First-principles data

We ran PBEsol on the (010) facet of PtNiGe2 (space group P2_1/m, #11) (3.6 Å thin film) and found that its computed band-gap energy is 0.0 eV.
We ran PBEsol on Co3Ni4Cu3 (space group P3m1) and found that its unit-cell parameter a is 2.467 Å and its c-axis lattice parameter is 20.22 Å.
When ZrSnS4 (space group P2/m) is calculated with PBE+D3(BJ), the E_form is -1.1 eV atom⁻¹.
We ran PBEsol on the (001) facet of face-centered cubic Rh (3.8 Å thin film) and found that its γ_surf is 2.8 J m-2.
When WP2 (space group Cmc2_1, #36) is calculated with LDA, the unit-cell parameter a is 3.142 Å, the b lattice parameter is 11.10 Å, the c-axis lattice parameter is 4.944 Å, the D_calc is 9.467 g/cm³, the mean distance to the closest neighbouring atom is 2.259 Å and the minimum interatomic distance is 2.155 Å. Experimentally, WP2 (Cmc21) has a = 3.165, c = 4.973 Å (beta, orthorhombic, Cmc21 setting, on the paper's own axes) and a density of 9.17 g/cm³ (MoP2 type).
When Tl3AsSe2S (space group Cm, #8) is calculated with r²SCAN, the unit-cell parameter a is 7.537 Å, the b lattice parameter is 9.884 Å, the c-axis lattice parameter is 6.245 Å, the D_calc is 7.091 g/cm³, the mean distance to the closest neighbouring atom is 2.648 Å and the lattice parameter β (conventional cell) is 117.9 degrees.
When the point defect B_i^× in Cr2S3 (space group R-3, #148) (30-atom host supercell) is calculated with PBE0, the computed largest gap near E_F is 0.929 eV, the computed E_LUMO − E_HOMO is 0.929 eV and the largest single-site spin moment (m_max) is 3.138 Bohr magnetons. As measured, undoped Cr2S3 (R-3) has a band gap of 0.98 eV (powder, UV-Vis absorption).
We ran PBE on the point defect Pb_Ga in Ta3Ga2 (space group P4/mbm, #127) (1 out of 12) and found that its unit-cell parameter a is 6.973 Å, its c-axis lattice parameter is 3.539 Å, its average of the 9 shortest interatomic distances from the doping site is 2.811 Å and its ΔV/V (per-atom volumes) is 1.988 %.
We ran PBEsol on the (001) facet of TiAu4 (space group I4/m, #87) (4.0 Å thin film) and found that its work function Φ is 5.1 eV.
When MgTa2O6 (space group Amm2) is calculated with PBE+U, the frequency of the highest optical mode at Γ in the computed cell is 950.4 cm-1.
When the point defect Y_Ga in α-Ga2O3 (1 out of 16) is calculated with PET-OMAD-S (machine-learned potential), the ΔE_sub is -3.3 eV.
When the (110) facet of zincblende SiGe (9.8 Å thick hydrogen-passivated film) is calculated with PET-OMAD-S (machine-learned potential), the E_surf with the bulk solid and H2 molecules as reference states is 0.228 J m-2.
When Bi substituting for Sn in TaSnSe4 (space group P2/m) (1 in 4) is calculated with optB88-vdW, the electronic DOS in a window of about ±0.4 eV centered on the Fermi energy is 0.336 states/eV per atom.
When Si2SnGe (space group P-4m2) is calculated with r²SCAN, the average volume per atom is 24 Å³ per atom.
When the (010) facet of LuSc2N3 (space group Immm, #71) (4.6 Å thin film) is calculated with LAK (remark: doubtful: it includes the strain energy of another functional's geometry), the γ_surf is 1.2 J m-2.
We ran vdW-DF on MgZn3O4 (space group P3m1, #156) and found that its computed band-gap energy is 1.7 eV. In the lab, Mg0.25Zn0.75O (alloy, wurtzite, P63mc) shows a band gap of 3.8 eV (film, 300 K, optical absorption).
We ran LDA on the point defect V_W^× in a sheet of NbWS3Se (36-atom host supercell) and found that its electronic DOS in a window of about ±0.4 eV centered on the Fermi energy is 0.485 states/eV per atom.
We ran PBEsol on the (111) facet of geversite (PtSb2) (7.5 Å thin film) (remark: doubtful: the cell's symmetry or starting geometry may have kept it from a lower structure) and found that its mean distance to the closest neighbouring atom is 2.638 Å, its separation of the film's two opposite outermost atomic planes is 6.420 Å and its minimum interatomic distance is 2.617 Å.
We ran PET-OMat-S (machine-learned potential) on the point defect P_Si (site 1 of 7) in SnSi7 (space group P3m1, #156) (1 out of 28) and found that its ΔE_sub is 0.3 eV.
When the point defect V_Se^× in cubic Na3SbSe4 (32-atom supercell, referenced to the pure elements) is calculated with r²SCAN (remark: doubtful: it includes the strain energy of another functional's geometry), the energy of formation is 0.6 eV.
When ZrBr3 (space group P6_3/mcm, #193) is calculated with optB88-vdW (remark: doubtful), the electronic DOS in a window of about ±0.4 eV centered on the Fermi energy is 0.290 states/eV per atom.
When a sheet of MoSeTe (space group R3m) (4 layers) is calculated with WC (remark: doubtful: so small a gap may close between the k-points), the computed band-gap energy is 0.0 eV.
When the point defect Se_As in wurtzite AlAs (1 out of 18) is calculated with r²SCAN+D3(BJ) (remark: doubtful: it includes the strain energy of another functional's geometry), the ΔE_sub is 0.7 eV.
When a neutral Pb interstitial in MgPb3Se4 (space group R-3m) (32-atom cell, from the pure elements) is calculated with r²SCAN, the energy of formation is 3.2 eV.